DFT results

crystal, space group, case, expt., functional, formation energy [eV/atom]
lanarkite-type lead oxymolybdate, -, -, "formation enthalpy = -1274 kJ/mol (298.15 K, solution calorimetry)", DFT-r2SCAN, -1.80
Mg2Rh3P, Cmmm, spin-restricted, -, DFT-r2SCAN, -0.62
CsAgO, I4/mmm, -, -, DFT-HSE06, -0.73
ScTa3C4, Cmmm, -, -, DFT-r2SCAN, -0.81
Ho3AlN, Pm-3m, -, -, DFT-r2SCAN, -1.10
LaZrPd6, P4/mmm, -, -, DFT-r2SCAN, -0.83
Y3C2, Fddd, -, -, DFT-PBEsol, -0.30
Sc2Pt5Ga, Cmmm, -, -, DFT-r2SCAN, -1.12
Ir2ZnB2, I4/mmm, -, -, DFT-r2SCAN, -0.35
SrLuCuS3, Cmcm, -, -, DFT-HSE06, -1.86
Sc2Mg2Ag, I4/mmm, -, -, DFT-r2SCAN, -0.12
Mg2ZrO4, Imma, -, -, DFT-r2SCAN, -3.22
La4Te2I3, P-3m1, -, -, r²SCAN+rVV10, -1.63
tetraphosphorus hexasulfide, P21/m, -, P2S3 (phase not stated): formation enthalpy = -80 kJ/mol, r²SCAN+rVV10, -0.20
TlAgTe, Pnma, -, "formation enthalpy = -63.6 kJ/mol (298 K, EMF)", r²SCAN+rVV10, -0.24
Hg5Te4S, R3m, -, -, DFT-r2SCAN, -0.18
ScTa5C5, Cm, -, -, DFT-r2SCAN, -0.80
Cs2SrCl4, I4/mmm, -, -, DFT-r2SCAN, -2.51
Tl2PbBi, P4/mmm, -, -, DFT-r2SCAN, 0.02
Zn3Al2Se6, C2, -, -, r²SCAN+rVV10, -0.91
Hf7Au10, Cmce, -, -, DFT-r2SCAN, -0.60
TiAl, R-3m, -, TiAl (P4/mmm): formation enthalpy = -73 kJ/mol, DFT-r2SCAN, -0.20
Zr14Al28C34F, R3, spin-restricted, -, DFT-r2SCAN, -0.57
MAB phase Mn2AlB2, Cmmm, -, -, DFT-r2SCAN, -0.40